1. Ti2Nb (space group I4/mmm): r²SCAN formation energy 0.08 eV/atom
2. InCuLu (space group P-62m): BEEF-vdW (remark: doubtful: it includes the strain energy of another functional's geometry) formation energy -0.33 eV/atom
3. Cu<sub>10</sub>NiCo<sub>3</sub> (space group C2): r²SCAN formation energy 0.11 eV/atom
4. ZnRh<sub>5</sub>Mg<sub>4</sub> (space group P4/mmm): PBEsol formation energy -0.38 eV/atom
5. Zn<sub>2</sub>AuLaSi (space group Imm2): SevenNet-0 (machine-learned potential) formation energy -0.57 eV/atom
6. Zn<sub>2</sub>IrCa (space group Cmcm): r²SCAN+SOC formation energy -0.37 eV/atom
7. Rb<sub>4</sub>KF<sub>5</sub> (space group I4/m): r²SCAN formation energy -2.88 eV/atom
8. MgBaO<sub>2</sub> (space group Pnma): LDA (remark: doubtful: it includes the strain energy of another functional's geometry) formation energy -2.98 eV/atom
9. PtPd<sub>5</sub>ScMg (space group I2<sub>1</sub>2<sub>1</sub>2<sub>1</sub>): MACE-MPA-0 (machine-learned potential) formation energy -0.70 eV/atom
10. RbKGe2H6 (space group Pm): HSE06 formation energy -0.14 eV/atom
11. Cu<sub>4</sub>Au<sub>3</sub>Rh (space group C2/m): PBEsol (remark: doubtful: it relaxed to a cell whose proportions differ from the given one's by over 8%) formation energy -0.02 eV/atom
12. Zn<sub>2</sub>CuY<sub>3</sub>Mg<sub>3</sub> (space group P-62m): HSE06 (remark: doubtful: it includes the strain energy of another functional's geometry) formation energy -0.29 eV/atom
13. PbCdSn2S4 (space group Pm): LDA (remark: doubtful: it includes the strain energy of another functional's geometry) formation energy -0.54 eV/atom
14. Mn<sub>4</sub>ScLuC<sub>4</sub> (space group F222): PBEsol formation energy -0.41 eV/atom
15. Bi2S3 (space group P31c): PBEsol formation energy -0.30 eV/atom [measured: Bi2S3 (Pnma): formation enthalpy -143.1 kJ/mol, or -0.2966 eV/atom (298 K, tabulated standard enthalpy of formation)]
16. Hg<sub>4</sub>CdTe<sub>5</sub> (space group I-4): r²SCAN+SOC formation energy -0.29 eV/atom
17. Cu<sub>2</sub>CaO<sub>4</sub> (space group Pmna): AM05 (remark: doubtful: it includes the strain energy of another functional's geometry) formation energy -1.24 eV/atom
18. TiSiO<sub>4</sub> (space group P-42<sub>1</sub>m): r²SCAN formation energy -3.02 eV/atom
19. Ba2AgCu (space group P21/m): r²SCAN formation energy -0.11 eV/atom
20. ZrMgNa<sub>2</sub>Se<sub>4</sub> (space group P2/m): WC (remark: doubtful: it includes the strain energy of another functional's geometry) formation energy -1.30 eV/atom
21. CSn<sub>2</sub>Pb (space group Pmn2<sub>1</sub>): rSCAN (remark: doubtful: it includes the strain energy of another functional's geometry) formation energy 0.67 eV/atom
22. layered perovskite NiK<sub>2</sub>F<sub>4</sub>: PBEsol (remark: not the ground state) formation energy -2.32 eV/atom
23. Ni<sub>2</sub>TaTe<sub>2</sub> (space group Pnma), freestanding sheet, 1-layer slab: r²SCAN+rVV10 formation energy -0.33 eV/atom
24. Sn<sub>4</sub>Rh (space group I4<sub>1</sub>/acd): r²SCAN formation energy -0.21 eV/atom
25. SnPt<sub>2</sub>MgSr (space group I-4m2): PET-MAD-S 1.6 (machine-learned potential) formation energy -0.91 eV/atom
26. GaPd<sub>2</sub>Sr (space group P6<sub>3</sub>/mmc): HSE06 (remark: doubtful: it includes the strain energy of another functional's geometry) formation energy -0.84 eV/atom
27. TiAg<sub>3</sub>CuTe<sub>4</sub> (space group I222): r²SCAN formation energy -0.35 eV/atom
28. Cu<sub>2</sub>MgSiSTe<sub>3</sub> (space group Cm): HSE06 formation energy -0.49 eV/atom
29. tetragonal MoB: HSE06 (remark: doubtful: it includes the strain energy of another functional's geometry) formation energy -0.55 eV/atom [measured: formation enthalpy -104 kJ/mol (at 298 K)]
30. Mg3RuPd2In3 (space group P-62m): PBEsol formation energy -0.35 eV/atom
31. CuPd<sub>2</sub>Sc (space group I4/mmm): HSE06 (remark: doubtful: it includes the strain energy of another functional's geometry) formation energy -0.84 eV/atom
32. BiZnBaSb (space group I4/mmm): PBEsol formation energy -0.60 eV/atom